First-principles data

Calculations on Pd2InGe in Pmn21 with PET-OMAD-S (machine-learned potential) yield a heat of formation of -0.5 eV per atom.
Calculations on Y2TaNbO8 in C2 with DFT (PBEsol) (remark: doubtful) yield a conduction-band effective mass of 3.23 m₀.
Calculations on GeSi5N8 in I-4 ((110) plane strained biaxially by +2%) with DFT (PBEsol) yield a conduction-band effective mass of 0.71 m₀.
Calculations on TaTi2C3 in Immm with vdW-DF yield an average DOS within approximately ±0.2 eV of the Fermi level of 0.275 states/eV per atom.
Experimentally, TiO2 (phase not stated) has a static permittivity of 96 (ceramic, at 6 GHz, ±5%). Calculations on TiO2 in P3221 with DFT-LDA yield a static dielectric constant ε0 of 8.
With PET-OMat-S+D3(BJ) (machine-learned potential), we obtain for WMoS3Te in P3m1 ((0001) plane strained biaxially by +3%) a strain-induced change in total energy of 24.00 meV atom⁻¹ and a mean in-plane stress σ∥ (positive = tensile) of 6.553 GPa.
With AM05, we obtain for SnGe5Se2Te4 in Cm (under uniaxial strain of +2% in the [001] direction) a calculated lowest direct bandgap of 0.520 eV.
With r2SCAN+rVV10, we obtain for InGaTe2 in P63mc an atomic volume of 33 Å3/atom.
Calculations on Zn3S2Se in Imm2 ((010) plane strained biaxially by -1%) with Stillinger-Weber (force field) yield a strain-induced change in total energy of 1.770 meV atom⁻¹ and a mean in-plane stress σ∥ (positive = tensile) of -1.404 GPa.
With DFT (PBEsol), we obtain for GaScB2N4 in Cm a calculated lowest direct bandgap of 2.053 eV.
With RPBE, we obtain for PbTe in Pm-3m an average DOS within approximately ±0.4 eV of the Fermi level of 0.549 states/eV per atom.
With DFT (PBEsol), we obtain for Ta2W3C2N3 in P3m1 (+1% biaxial strain in the (0001) plane) a strain along the (0001) plane normal of -0.407 %.
Calculations on Li7Ge2 in Cmmm with PET-OMAD-S (machine-learned potential) yield a heat of formation of -0.3 eV per atom.
Calculations on CoFeC4 in R-3m with r2SCAN meta-GGA yield an average DOS within approximately ±0.2 eV of the Fermi level of 0.598 states/eV per atom.
With rigid-ion Morse (force field), we obtain for Mg5ZnO6 in C2/m ((001) plane strained biaxially by +1.2%) an atomic volume of 10 Å3/atom.
Experimentally, unstrained SrHfO3 (cubic perovskite, Pm-3m) has a band gap of 6.1 eV. Calculations on SrHfO3 in Imma (+3% equibiaxial strain in (001), other strain components zero) with HSE06@PBE yield a calculated electronic band gap of 5.6 eV.
Calculations on Nb2CN in R-3m with SevenNet-0 (machine-learned potential) yield a ΔE relative to the P4/mmm configuration of -7.257 meV atom⁻¹.
With r2SCAN meta-GGA, we obtain for Ag3P in Pmm2 a heat of formation of 0.2 eV per atom.
With WC, we obtain for LuGaO3 in P3m1 ((0001) plane strained biaxially by -2.4%) a calculated electronic band gap of 1.0 eV.
Experiment gives VSe (P63/mmc) a volume of 16.59 Å³/atom (diffraction). With PET-OMat-S (machine-learned potential), we obtain for VSe in Fm-3m (R-3m before relaxation) (remark: not the ground state) an atomic volume of 19 Å3/atom.
With MACE-MPA-0 (machine-learned potential), we obtain for Mn4AuZn3 in P4/mmm an atomic volume of 15 Å3/atom.
Measurements on Al0.75Ga0.25N (alloy, wurtzite, P63mc) find a band gap of 5.25 eV (film, 300 K, deep-UV photoluminescence). Calculations on GaAl3N4 in Pmm2 with r2SCAN meta-GGA yield a calculated lowest direct bandgap of 3.127 eV.
With DFT (PBEsol), we obtain for MgCuZn in Imma a largest Mg–ligand distance in the first coordination shell of 3.095 angstrom.
In experiments on Mo2Se3Te (alloy, P63/mmc), the optical gap is 1.42 eV (1 layer, photoluminescence peak). Calculations on Mo2Se3Te in P3m1 (+2.4% equibiaxial strain in (0001), other strain components zero) with HSE06@PBE yield a calculated electronic band gap of 1.0 eV.